Simulation summary

LaNi3 (space group R-3m) | DFT (PBEsol) | atomic volume: 14.6 A^3/atom [lab value: volume = 15.56 Å³/atom (diffraction)]
silver tin diselenide (space group I41/amd, no. 141) | HSEsol | atomic volume: 22.2 A^3/atom
Cu2MgZrO4 (space group C2/m, no. 12) | an optimally tuned hybrid (PBE-based) | tuned amount of Fock exchange in the short range: 26.0 % | spread of the WF selected for tuning: 1.16 Å²
Nb3N2 (space group R-3c) | DFT (r2SCAN) | atomic volume: 12.4 A^3/atom
Li2Al2SeSCl4 (space group C2, no. 5) | an optimally tuned hybrid (PBE-based) | tuned amount of Fock exchange in the short range: 42.9 % | spread of the WF selected for tuning: 2.03 Å²
CsHgAs (space group P63/mmc, no. 194) | HSEsol | calculated VBM–CBM gap: 0.00 eV
Mn2VOF5 (space group Pmn21, no. 31) | a test of r2SCAN+U's magnetic order (no splitting calculated) | average altermagnetic spin splitting (HSE06): 0.000 eV
CoPd2Cl6 (space group C2/m, no. 12) | r2SCAN+U | atomic volume: 22.9 A^3/atom
Y2CrMoO6 (space group P21/c, no. 14) | DFT (r2SCAN) | mass density: 6.06 g/cm^3 | formation energy with respect to competing phases: 80 meV atom⁻¹ | E_coh: 6.44 eV atom⁻¹
TiGeSiO6 (space group P1, no. 1) | hybrid DFT (HSE06) | atomic volume: 15.3 A^3/atom
beta-thallium(I) orthovanadate | DFT (PBE) | mass density: 7.10 g/cm^3 | formation energy with respect to competing phases: 17 meV atom⁻¹ | E_coh: 4.53 eV atom⁻¹
Sr(OH)Cl·H2O (space group Cm, no. 8) | DFT (r2SCAN) | net magnetization: 0.00 μ_B/atom
Li7Ce2Co2 (space group Cmmm) | DFT (r2SCAN) | atomic volume: 20.8 A^3/atom
Th(SO4)2 (space group I-4m2, no. 119) | r2SCAN+rVV10 | net magnetization: 0.00 μ_B/atom
MnO2 (space group P2/m), pH: 7 | a Pourbaix diagram (r2SCAN+U, with tabulated energies of ions and oxides) | Pourbaix decomposition energy at pH 7 and 1.23 V: 0.00 eV atom⁻¹ | mole fraction of constituent elements other than O and H leached or evolved as gas at 1.23 V, pH 7: 0.0 % | PBR based on oxygen-containing solid products (pH 7, 1.23 V): 0.0
BaLu2S4 (space group Pnma, no. 62) | hybrid DFT (HSE06) | calculated VBM–CBM gap: 2.60 eV
CsCuHfS3 (space group Cmcm) | DFT (r2SCAN) | formation energy from the elements: -1.49 eV atom⁻¹
LiNbO3-type FeInO3 (space group R3c, no. 161) | DFT (r2SCAN) | net magnetization: 0.00 μ_B/atom
YPd2Ge2 (space group I4/mmm, no. 139) | DFT (r2SCAN) | calculated VBM–CBM gap: 0.00 eV
CdI2-type vanadous chloride | DFT (PBE) | formation energy from the elements: -1.23 eV atom⁻¹ [lab value: formation enthalpy = -462 kJ/mol]
Rb3AuTe2 (space group R-3c, no. 167) | DFT (PBE) | atomic volume: 47.7 A^3/atom
GdZr4C3N2 (space group P4/nmm, no. 129) | the learned potential PET-OMATPES, at its own relaxed structure and not DFT's | equilibrium volume predicted by a machine-learned interatomic potential: 13.30 A^3/atom | formation energy from a machine learning potential at its own optimized geometries: -1.365 eV atom⁻¹ | machine-learned force field energy above the hull of competing phases at MLFF-optimised geometries: 35 meV atom⁻¹
GeAsF7 (space group P1, no. 1) | rev-vdW-DF2 | mass density: 3.08 g/cm^3
cobalt(IV) fluoride (space group Fdd2, no. 43) | r2SCAN+U | largest altermagnetic band splitting: 0.39 eV | mean altermagnetic band splitting: 0.057 eV | stabilization energy of the best altermagnetic state over the best non-altermagnetic state: 3.1 meV per magnetic atom